Ga2PN in P4/mmm, -2.4% biaxial strain in the (001) plane | rev-vdW-DF2 | computed band-gap energy 0.0 eV
BaZnOTe in Cmcm | PBEsol (remark: doubtful) | conduction-band effective mass 0.20 m₀
epsilon-TiO, biaxial ε∥ = +3%, (0001) plane | r2SCAN | average volume per atom 11 A^3/atom; vs expt.: unstrained TiO (Fm-3m): volume 9.89 Å³/atom (diffraction)
Ca₃LaSrBa in I4/mmm | r2SCAN | density 2.823 g/cm^3 | avg. NN distance rNN 3.901 Å | unit cell dimension a 6.338 Å | lattice parameter c 28.36 Å | average distance from Sr to its 14 nearest neighbors 4.144 Å | average distance from La to its 14 nearest neighbors 4.143 Å
CuPt₂Mo₄Nb in P-4m2 | r2SCAN | formation enthalpy -0.1 eV per atom
CuO in F-43m, -2.4% strain applied along the [110] axis | HISS | computed band-gap energy 0.0 eV
RuNb₂ in P-3m1, under 6 GPa | r2SCAN+D3(BJ) | average volume per atom 16 A^3/atom
LaLiTe₂ in R-3m | PBEsol | average volume per atom 30 A^3/atom
Nb3Al5 in Fmm2 | HSE06 | formation enthalpy -0.2 eV per atom
BiAl₂SbO₈ in Immm | HSE12 | hole effective mass mh* harmonically averaged over directions 1.262 m₀ | GH 123.6 GPa | E_Hill 312.9 GPa | highest Γ-point phonon frequency of the simulation cell 805.5 cm^-1 | enthalpy of mixing ΔH_mix from the Cmmm end members AlBiO₄ and AlSbO₄ 5.673 meV/atom | Poisson's ratio (Hill) 0.266
LaSc2Ga3 in P4/mmm, +1.6% biaxial strain in the (001) plane | PBEsol (remark: without LO-TO splitting) | ω_max(Γ) 226 cm^-1
FeNb₂ in P-3m1, lattice fixed to that of Nb₂Ru | SCAN+rVV10 | density of states N(E) averaged over approximately EF ± 0.2 eV 0.880 states/eV per atom | spin polarization near the Fermi level 13.19 % | largest local magnetic moment (spin contribution) 2.216 μ_B